According to vdW-DF3-opt1, orthorhombic K2AuBr2Cl2 [Cmmm] (-0.5% biaxial strain parallel to (001)) has a volume of 29.4 Å³ per atom.
According to AM05, tetragonal Na2SrMgBi2 [P-4m2] has a volume of 34.3 Å³ per atom.
When unstrained GeS (Pnma) is measured, the volume is 20.48 Å³/atom (diffraction). At the r2SCAN+rVV10 level, orthorhombic GeS [Pnma] (+1.6% uniaxial strain along [001]) shows a volume of 21.3 Å³ per atom.
When unstrained HfO2 (P21/c) is measured, the volume is 11.53 Å³/atom (diffraction). According to PBEsol, o-HfO2 [Pca21] (-1% biaxial strain parallel to (100)) has a volume of 10.9 Å³ per atom.
According to r2SCAN, monoclinic Ag10InSn [C2/m] has a volume of 18.1 Å³ per atom.
As measured, ScVO4 (I41/amd) has a volume of 11.79 Å³/atom (296 K, diffraction). According to WC, scheelite-type ScVO4 [I41/a] has a volume of 10.3 Å³ per atom.
At the r2SCAN+D3(BJ) level, monoclinic ordered Hf0.5Ti0.5Se2 [P2/m] (-2% biaxial strain parallel to (100)) shows a volume of 22.8 Å³ per atom.
According to rVV10, Hf2SnS4Se2 [Cm] has a volume of 24.5 Å³ per atom.
When AlAsO4 (P3121) is measured, the volume is 13.66 Å³/atom (diffraction). According to LDA, orthorhombic AlAsO4 [Cmmm] has a volume of 8.7 Å³ per atom.
According to HSE12s, monoclinic In3AlN2Sb2 [Pm] has a volume of 20.6 Å³ per atom.
According to PBEsol, SnGe2C [R3m] (at 6 GPa) has a volume of 18.1 Å³ per atom.
According to LDA, trigonal ZrTaSnSe6 [P3m1] has a volume of 22.7 Å³ per atom.
When FeNbO4 (P2/c) is measured, the volume is 10.82 Å³/atom (diffraction). At the PBEsol level, orthorhombic FeNbO4 [Pnc2] (remark: not the ground state) shows a volume of 10.8 Å³ per atom.
At the PBEsol level, orthorhombic WGa [Cmcm] shows a volume of 15.0 Å³ per atom.
According to r2SCAN, tetragonal MgTiN2 [I41/amd] has a volume of 9.7 Å³ per atom.
At the PET-OMat-S (machine-learned potential) level, tetragonal Pd3Al [I4/mcm] shows a volume of 14.9 Å³ per atom.